Computed values

DFT (r2SCAN) gives the (001) surface of InTi8 (I4/mmm, no. 139) (film thickness 5.9 Å) a work function of 3.79 eV. DFT (r2SCAN) predicts that In4Ag4Te3Se5 (P1, no. 1) has a hole mass (harmonic mean over directions) of 0.192 m_e and an energy of mixing from AgInSe2 and AgInTe2 in the Pna21 structure of 9.583 meV/atom. DFT-PBEsol predicts that the (100) surface of Hg4CdSe4Te (I-4m2, no. 119) (film thickness 4.4 Å) has an electron affinity of 4.11 eV. MACE-MPA-0 (machine-learned potential) predicts that Ge substituting for Pb in K2PbSeTe (P-1) (1 in 6) has a substitution energy of 0.39 eV. hybrid DFT (HSE06) gives a (110) film of KNa2Sb (about 8 Å thick, with Li for the outermost Na) a theoretical band gap of 0.87 eV. hybrid DFT (HSE06) gives a Rh substitutional on Si (RhSi) in NiSi2 (Fm-3m, no. 225) (substitution level 1/32) a density of states within about 0.4 eV of the Fermi level of 0.188 states/eV per atom. DFT (r2SCAN) gives an Au substitutional on Cu (AuCu) (site 1 of 2) in kesterite SnZnCu2Se4 (I-4, no. 82) (substitution level 1/10) a lattice constant a of 5.720 Å, a lattice constant c of 11.43 Å, a mean distance from the doped site to its 4 nearest neighbours of 2.587 Å and a change in volume per atom of 1.192 %. hybrid DFT (HSE06) predicts that a (10-10) film of Mg3Sc3Pd2Au (about 12 Å thick (on the ordered crystal's own axes), with Cd for the outermost Mg) has a theoretical band gap of 0.00 eV. DFT-PBEsol gives the (101) surface of Ni2PdCo3 (P4/mmm, no. 123) (film thickness 9.8 Å) a net magnetic moment of 1.18 μB/atom. DFT-PBEsol predicts that the (001) surface of MoZrGe (Pnma, no. 62) (film thickness 4.1 Å) has a surface energy of 2.38 J/m2. DFT (r2SCAN) predicts that a neutral Si-on-Ru antisite (site 3 of 3) in Ti4Ru5Si (P4/mmm) (40-atom cell) has a density of states within about 0.4 eV of the Fermi level of 0.341 states/eV per atom. DFT (LDA) gives the (100) surface of ScSeS (P-1, no. 2) (film thickness 11.2 Å) (remark: doubtful: it includes the strain energy of another functional's geometry) a surface energy of 0.84 J/m2. rVV10 gives a neutral Zr vacancy (VZr) in NbZrTe4 (C2/m, no. 12) (36-atom host supercell) a density of states within about 0.4 eV of the Fermi level of 0.552 states/eV per atom. HSE12 gives the (010) surface of Zn4MgSe4Te (Imm2, no. 44) (film thickness 6.1 Å) an electron affinity of 3.24 eV. DFT (r2SCAN) predicts that a neutral Te vacancy in Fr2ZnTe2 (C2/c) (30-atom cell, from the pure elements) has a formation energy of 3.26 eV. DFT-PBEsol gives the (11-20) surface of Y3N2 (R-3m, no. 166) (film thickness 3.5 Å) a work function of 2.89 eV. hybrid DFT (HSE06) gives the (111) surface of Pd2P (Fm-3m, no. 225) (film thickness 16.3 Å) a density of states within about 0.2 eV of the Fermi level of 0.455 states/eV per atom. Experimentally, undoped Ta4CaO11 (P6322) has a band gap of 4.5 eV (optical transmission). hybrid DFT (HSE06) gives a vanadium substitutional on Ta (site 2 of 2) in calciotantite (Ta4CaO11) (substitution level 1/8) a theoretical widest gap near the Fermi level of 3.737 eV and a theoretical gap between filled and empty levels of 3.737 eV. SOGGA gives a Nb substitutional on vanadium (Nb_V) in VP2O7 (P2_1, no. 4) (substitution level 1/4) (remark: doubtful: it includes the strain energy of another functional's geometry) a substitution energy of -1.78 eV. DFT-PBEsol gives TaSmNaKO5 (P4/nmm, no. 129) a volume of 14.6 Å³/atom. DFT (r2SCAN) gives a Pb substitutional on In (PbIn) in L21 InAu2Hf (substitution level 1/8) a substitution energy of 1.34 eV. DFT (r2SCAN) predicts that Mg2Ge2PSb3 (C2, no. 5) has a formation energy of -0.18 eV/atom. DFT (LDA) predicts that ordered InSe0.75S0.25 (P2/m, no. 10) has a hole mass (harmonic mean over directions) of 0.150 m_e. PET-OMat-S (machine-learned potential) predicts that the (11-20) surface of Pt2NiCu5 (R3m) (3.9 Å film) has a surface energy of 1.85 J/m2. DFT (r2SCAN) predicts that Zr substituting for Sn in IrSn (P-3m1) (1 in 18) has a lattice constant a of 3.994 Å, a lattice constant c of 5.636 Å, a mean distance from the doped site to its 6 nearest neighbours of 2.743 Å and a change in volume per atom of 0.244 %. DFT (LDA) predicts that a sheet of Hf3TiS4Se4 (Pm) (2 layers) has an ionization energy of 5.84 eV. hybrid DFT (HSE06) predicts that a P substitutional on N (PN) (next to 4 Al and 2 In) in Al3InSc2N6 (Pmm2, no. 25) (substitution level 1/24) has a theoretical widest gap near the Fermi level of 2.078 eV and a theoretical gap between filled and empty levels of 2.078 eV. hybrid DFT (HSE06) predicts that Re substituting for Ga in wurtzite GaP (P63mc) (25% Re) has a theoretical gap between filled and empty levels of 0.000 eV. optPBE-vdW gives the (001) surface of AlNi4 (Imma, no. 74) (film thickness 17.8 Å) (remark: doubtful: it includes the strain energy of another functional's geometry) a surface energy of 2.06 J/m2. DFT (r2SCAN) predicts that the (001) surface of In4Rh (P4/mmm, no. 123) (film thickness 17.9 Å) has a mean distance to the nearest neighbour of 2.732 Å, a distance between the film's outermost nuclei of 14.99 Å and a shortest distance between two atoms of 2.718 Å. PET-OMAD-S (machine-learned potential) gives the (100) surface of ZnPt2SrGe (I-4m2, no. 119) (film thickness 6.5 Å) a surface energy of 1.00 J/m2. HSEsol predicts that Al4Ni2CoTi (P4/mmm, no. 123) has a density of states within about 0.4 eV of the Fermi level of 0.328 states/eV per atom.